Simulation summary

Task: estimate the hybrid DFT (HSE06) result for HfSi2C3 (Pmm2).
Answer: computed smallest direct gap 1.952 eV

Task: estimate the hybrid DFT (HSE06) result for Zr2N2O (I4/mmm).
Answer: computed smallest direct gap 3.074 eV

Task: estimate the DFT-PBEsol result for Ca2SbBr (R-3m) (in the Sr2SbBr lattice).
Answer: computed smallest direct gap 1.117 eV

Q: What does hybrid DFT (HSE06) give for CdCaNaP (F-43m)?
A: The computed smallest direct gap is 0.161 eV.

Task: estimate the DFT (r2SCAN) result for AgCa2LiBr6 (R3) (under uniaxial strain of +1.5% in the [1-100] direction).
Answer: computed smallest direct gap 3.880 eV

Task: estimate the DFT (LDA) result for tetragonal perovskite TiPbO3 (+3% biaxial (100) strain at constant perpendicular cell length).
Answer: computed smallest direct gap 2.804 eV

Task: estimate the DFT (LDA) result for SnHfS4 (P3m1).
Answer: computed smallest direct gap 1.671 eV

Q: What does r2SCAN+SOC give for CsB3S5 (P1)?
A: The computed smallest direct gap is 2.854 eV.

Q: What does mBEEF give for Zn5MgO6 (P-3m1) (remark: doubtful: the cell isn't fully relaxed)?
A: The computed smallest direct gap is 1.950 eV.

Task: estimate the TASK result for BiNa2KBr6 (R3) (+1.6% equibiaxial strain in (0001)).
Answer: computed smallest direct gap 4.901 eV

Q: What does DFT (LDA) give for C6Br4O6Ru2 (C2/m) (at 1 GPa)?
A: The computed smallest direct gap is 2.028 eV.

Task: estimate the hybrid DFT (HSE06) result for AlIn4As5 (I-4) (in the In4AlP5 lattice).
Answer: computed smallest direct gap 1.492 eV

Q: What does hybrid DFT (HSE06) give for AlAuSe2 (P42/m) (in the AgAlSe2 lattice)?
A: The computed smallest direct gap is 4.066 eV.

Q: What does DFT-PBEsol give for HgAg2GeS2Te2 (C2) (under uniaxial strain of -1.5% in the [010] direction) (remark: doubtful: the gap is so narrow that the bands may be crossed or inverted)?
A: The computed smallest direct gap is 0.139 eV.

Measurements on unstrained MgSiO3 (enstatite, Pbca) find a band gap of 8.8 eV (300 K, normal-incidence specular reflectance).
Q: What does hybrid DFT (HSE06) give for MgSiO3 (Ibam) (+3.38% shear strain between [001] and [010])?
A: The computed smallest direct gap is 6.480 eV, the energy relative to the unstrained cell is 2.626 meV/atom and the shear stress is 1.785 GPa.

Experimentally, unstrained GaN (wurtzite, P63mc) has a band gap of 3.44 eV (300 K).
Task: estimate the DFT-PBEsol result for GaN (shear strain of +3% between the [0001] and [1-100] directions).
Answer: computed smallest direct gap 1.828 eV

Task: estimate the DFT (LDA) result for AsOBr (P4/nmm) (on the lattice of SbOBr).
Answer: computed smallest direct gap 1.075 eV

Q: What does hybrid DFT (HSE06) give for Zn4HgTe5 (R3m) (external pressure of 0.5 GPa)?
A: The computed smallest direct gap is 1.319 eV.

Experiment gives Zn0.6Mg0.4O (alloy, wurtzite, P63mc) an optical gap of 4.35 eV (film, 298 K, direct-gap plot, excitonic edge, barrier layer, optical transmittance).
Task: estimate the hybrid DFT (HSE06) result for Mg2Zn3O5 (I-4m2) (-3% biaxial strain in the (001) plane, other dimensions held).
Answer: computed smallest direct gap 3.255 eV

Task: estimate the HISS result for Cs2GeF2Cl4 (I4/mmm) (external pressure of 3 GPa).
Answer: computed smallest direct gap 4.848 eV

Q: What does hybrid DFT (HSE06) give for Sc2InGaN4 (Cmmm)?
A: The computed smallest direct gap is 1.705 eV.

Q: What does DD-r2SCANH give for Cs2TeBr4I2 (I4/mmm)?
A: The computed smallest direct gap is 3.454 eV.

Q: What does evGW0@PBEsol give for LiNO3 (R-3c)?
A: The computed smallest direct gap is 8.135 eV.

Q: What does GW (G0W0 from r2SCAN) give for NaH4WNS4 (I-4)?
A: The computed smallest direct gap is 3.686 eV.

Experimentally, unstrained CdS (zincblende, F-43m) has a band gap of 2.4 eV (300 K, direct).
Task: estimate the QSGW result for zinc-blende CdS (F-43m) (-1.5% uniaxial strain along [111]).
Answer: computed smallest direct gap 2.598 eV

Q: What does hybrid DFT (HSE06) give for HgCu3O2 (P2)?
A: The computed smallest direct gap is 0.676 eV.

Q: What does hybrid DFT (HSE06) give for PtScSb (F-43m) (in the YPtSb lattice)?
A: The computed smallest direct gap is 0.637 eV.

Task: estimate the hybrid DFT (HSE06) result for LiCsGeF6 (P312) (-1.5% equibiaxial strain in (0001)).
Answer: computed smallest direct gap 8.575 eV, energy relative to the unstrained cell 1.273 meV/atom and mean in-plane stress, positive in tension -0.812 GPa

Q: What does hybrid DFT (HSE06) give for Pb3SeTe2 (Immm)?
A: The computed smallest direct gap is 0.972 eV.

In the lab, HfS3 (monoclinic ZrSe3-type, P21/m) shows a smallest direct gap of 2.3 eV (nanostructure, UV-vis-NIR absorption).
Task: estimate the SOGGA11-X result for HfS3 (P21/m) (under uniaxial strain of +1.5% in the [010] direction).
Answer: computed smallest direct gap 3.829 eV

Task: estimate the hybrid DFT (HSE06) result for Ca2PtH4 (I4/mmm).
Answer: computed smallest direct gap 1.078 eV and hole mass (harmonic mean over directions) 0.323 m_e

Task: estimate the r2SCAN+D3(BJ) result for InB2N3 (P3m1).
Answer: computed smallest direct gap 0.146 eV